Simulation summary

## CoNi7 [No. 225]
r2SCAN results
calculated VBM–CBM gap: 0.00 eV

## Al6WO12 [R32]
HSE06 results
calculated VBM–CBM gap: 4.24 eV

## LaGa2P3 [P3m1]
r2SCAN+rVV10 results
calculated VBM–CBM gap: 0.00 eV

## Ni6V2O11 [No. 147]
r2SCAN+U results
calculated VBM–CBM gap: 3.01 eV

## Lu2O3 [No. 167], NSP calculation
HSE06 results
calculated VBM–CBM gap: 5.86 eV
observed: Lu2O3 (Ia-3): band gap = 5.5 eV

## Y2Be2SiO7 [No. 113]
r2SCAN results
calculated VBM–CBM gap: 5.91 eV

## Pd3Hg5Te [No. 115]
r2SCAN+rVV10 results
calculated VBM–CBM gap: 0.00 eV

## BiCr2O5 [No. 19]
HSE06 results
calculated VBM–CBM gap: 2.58 eV

## KNbMoO6 [P41]
HSE06 results
calculated VBM–CBM gap: 4.11 eV

## PbF2 [P63/mmc]
G0W0 with spin-orbit coupling results
calculated VBM–CBM gap: 5.92 eV
observed: PbF2 (phase not stated): band gap = 5.8 eV (300 K)

## beta-Li3VO4
r2SCAN results
calculated VBM–CBM gap: 4.45 eV
observed: optical gap = 3.87 eV (single crystal, UV-visible transmission edge)

## FeVO3 [C2/m]
HSE06 results
calculated VBM–CBM gap: 0.92 eV

## CoHfSnO6 [No. 2]
r2SCAN+U+rVV10 results
calculated VBM–CBM gap: 1.68 eV

## wurtzite BP
r2SCAN results
calculated VBM–CBM gap: 1.20 eV
observed: BP (zinc blende, F-43m): band gap = 2.0 eV

## MgBeMo2N4 [No. 160]
HSE06 results
calculated VBM–CBM gap: 0.00 eV

## C20H18O2N4 [No. 2]
HSE06+D3 results
calculated VBM–CBM gap: 1.41 eV